{"formula": "tetragonal CrGeAl2", "sg": "I4/mmm, tetragonal", "case": "+3.6% shear strain between [100] and [001]", "xc": "DFT (r2SCAN)", "electronic DOS in a window of about ±0.4 eV centered on the Fermi energy [states/eV per atom]": 0.385, "maximum atom-resolved spin moment [Bohr magnetons]": 2.605}
{"formula": "antiperovskite Fe3CuN", "xc": "DFT (LDA)", "elastic modulus C44 [GPa]": 104.8, "maximum atom-resolved spin moment [Bohr magnetons]": 1.204, "ν (Hill average)": 0.304, "longitudinal wave velocity of the polycrystalline aggregate [km s⁻¹]": 7.131, "transverse sound velocity v_t of the polycrystalline aggregate [km s⁻¹]": 3.782, "elastic-constant Debye temperature T_D [K]": 592.1}
{"formula": "monoclinic ordered NaAl0.5Ga0.5Te2", "sg": "Pc, monoclinic", "case": "on the lattice of Cu2AlGaTe4", "xc": "hybrid DFT (HSE06)", "calculated energy band gap [eV]": 1.96}
{"formula": "monoclinic Mo4WAl", "sg": "C2/m, monoclinic", "case": "-2% biaxial strain in the (001) plane", "xc": "hybrid DFT (HSE06)", "calculated energy band gap [eV]": 0.00}
{"formula": "rhombohedral LuSiO", "sg": "R-3m, rhombohedral", "xc": "DFT (r2SCAN)", "density [g cm⁻³]": 7.437, "average distance from each atom to its closest neighbor [Å]": 2.266, "a [Å]": 3.725, "unit-cell parameter c [Å]": 24.42, "avg. NN distance at the Lu site (4 neighbors) [Å]": 2.229}
{"formula": "Mg2RuGa", "sg": "P63/mmc", "xc": "PET-OMAD-S (machine-learned potential)", "enthalpy of formation [eV atom⁻¹]": -0.19}
{"formula": "monoclinic TaPt3Se8", "sg": "C2/m, monoclinic", "case": "at 6 GPa", "xc": "r²SCAN+D3(BJ)", "volume per atom [Å^3/atom]": 19.7}
{"formula": "rhombohedral Ge2Si5C5Sn2", "sg": "R3m, rhombohedral", "xc": "MACE-MPA-0 (machine-learned potential)", "volume per atom [Å^3/atom]": 14.9}
{"formula": "orthorhombic ZrO2 (zirconium dioxide)", "sg": "Pnma, orthorhombic", "xc": "rigid-ion Morse (force field)", "volume per atom [Å^3/atom]": 22.0, "experiment": "ZrO2 (P21/c): volume = 11.70 Å³/atom (diffraction)"}
{"formula": "Ag3Mn3VS8", "sg": "R-3m", "case": "+1.5% biaxial strain in the (0001) plane", "xc": "hybrid DFT (HSE06)", "maximum atom-resolved spin moment [Bohr magnetons]": 3.998}
{"formula": "tetragonal GdCr2Ge2", "sg": "I4/mmm, tetragonal", "case": "on the lattice of NpCr2Ge2", "xc": "rMS-RPBEl", "magnetization M [μ_B/atom]": 1.40}
{"formula": "monoclinic ZrTiFe7", "sg": "Cm, monoclinic", "xc": "MACE-MPA-0 (machine-learned potential)", "frequency of the lowest Γ-point optical mode (negative values denote imaginary frequencies) [1/cm]": 90.24}